{"compound": "intermetallic SrIr3Ga2", "space_group": "P6/mmm, #191", "method": "GGA-PBEsol", "formation energy [eV per atom]": -0.46}
{"compound": "intermetallic MgPt5Al4", "space_group": "P4/mmm, #123", "method": "LDA", "remark": "doubtful: it includes the strain energy of another functional's geometry", "formation energy [eV per atom]": -0.94}
{"compound": "intermetallic Sc2ZrCo3", "space_group": "P4/mmm, #123", "method": "HSE", "remark": "doubtful: it includes the strain energy of another functional's geometry", "formation energy [eV per atom]": -0.45}
{"compound": "W3MoSe4Te4", "space_group": "Cm, #8", "method": "r2SCAN+D3(BJ)", "formation energy [eV per atom]": -0.38}
{"compound": "PtCo2GeSi2", "space_group": "Amm2, #38", "method": "RPA@PBEsol", "remark": "doubtful: it includes the strain energy of another functional's geometry", "formation energy [eV per atom]": -0.21}
{"compound": "Ca4As2ClI", "space_group": "R-3m, #166", "method": "r²SCAN", "formation energy [eV per atom]": -1.81}
{"compound": "cesium rubidium nickel iodide CsRbNiI5", "space_group": "Imm2, #44", "method": "WC", "remark": "doubtful: it includes the strain energy of another functional's geometry", "formation energy [eV per atom]": -1.08}
{"compound": "uranium disilicide (USi2)", "space_group": "I41/amd, #141", "method": "PET-OMat-S (machine-learned potential)", "formation energy [eV per atom]": -0.33, "experiment": "formation enthalpy -131 kJ/mol, or -0.451 eV/atom (direct-reaction calorimetry)"}
{"compound": "Ge3S4Te2", "space_group": "P3m1", "method": "r2SCAN+D3(BJ)", "formation energy [eV per atom]": -0.14}
{"compound": "PbBF5", "space_group": "Pmn21", "method": "AM05", "remark": "doubtful: it includes the strain energy of another functional's geometry", "formation energy [eV per atom]": -2.58}
{"compound": "manganese mercury selenide MnHg3Se4", "space_group": "P-43m, #215", "method": "N12", "formation energy [eV per atom]": -0.15}
{"compound": "intermetallic Ag7In", "space_group": "Fm-3m, #225", "method": "HSE", "formation energy [eV per atom]": -0.04}
{"compound": "nickel tin antimonide Ni4Sn3Sb", "space_group": "C2/c, #15", "method": "SevenNet-l3i5 (machine-learned potential)", "formation energy [eV per atom]": -0.26}
{"compound": "iridium gallium boride Ir2GaB2", "space_group": "I4/mmm, #139", "method": "RPA@r2SCAN", "formation energy [eV per atom]": -0.27}
{"compound": "KSrGeO3F", "space_group": "P-6m2, #187", "method": "LAK", "formation energy [eV per atom]": -2.39}
{"compound": "Sc2Al3P3S3", "space_group": "Pmm2", "method": "PET-OMat-S (machine-learned potential)", "formation energy [eV per atom]": -1.03}
{"compound": "Ca2HfZr3Ir4", "space_group": "C222", "method": "r²SCAN", "formation energy [eV per atom]": -0.82}
{"compound": "Ba3In4O9", "space_group": "R32", "method": "r²SCAN", "formation energy [eV per atom]": -2.27}
{"compound": "intermetallic Y2HfCu6", "space_group": "P6/mmm, #191", "method": "LDA", "remark": "doubtful: it includes the strain energy of another functional's geometry", "formation energy [eV per atom]": -0.15}
{"compound": "intermetallic Co2IrAl4", "space_group": "R-3m, #166", "method": "LAK", "remark": "doubtful: it includes the strain energy of another functional's geometry", "formation energy [eV per atom]": -0.47}
{"compound": "Cu2TiSe2Te", "space_group": "Imm2, #44", "method": "r²SCAN", "formation energy [eV per atom]": -0.55}
{"compound": "yttrium copper hafnium nitride YCuHf2N4", "space_group": "Cmcm, #63", "method": "GAM", "remark": "doubtful: it includes the strain energy of another functional's geometry", "formation energy [eV per atom]": -0.67}
{"compound": "Na2ScRuO6", "space_group": "Fm-3m", "method": "GGA-PBEsol", "formation energy [eV per atom]": -1.79}
{"compound": "Sr2SbI", "space_group": "R-3m, #166", "method": "GGA-PBEsol", "formation energy [eV per atom]": -1.42}
{"compound": "CoPdGe2Si2", "space_group": "R-3m, #166", "method": "MACE-MPA-0 (machine-learned potential)", "formation energy [eV per atom]": -0.19}
{"compound": "Pt2GeSi", "space_group": "Pmc21", "method": "revTPSS", "remark": "doubtful: it includes the strain energy of another functional's geometry", "formation energy [eV per atom]": -0.58}
{"compound": "ordered K0.2Na0.8I", "space_group": "Immm, #71", "method": "LAK", "remark": "doubtful: it includes the strain energy of another functional's geometry", "formation energy [eV per atom]": -1.63}
{"compound": "scandium antimonide Sc5Sb", "space_group": "Cmmm, #65", "method": "MACE-MPA-0 (machine-learned potential)", "formation energy [eV per atom]": -0.32}
{"compound": "BaNi4O7", "space_group": "P63/m", "method": "GGA-PBEsol", "formation energy [eV per atom]": -1.19}
{"compound": "magnesium yttrium bismuth oxide Mg2YBiO6", "space_group": "R3, #146", "method": "rSCAN", "formation energy [eV per atom]": -2.56}
{"compound": "Lu2Ir5B4", "space_group": "Fmmm", "method": "r²SCAN", "formation energy [eV per atom]": -0.79}
{"compound": "MnSb2O6", "space_group": "P42/mnm", "method": "GGA-PBEsol", "remark": "not the ground state", "formation energy [eV per atom]": -1.53}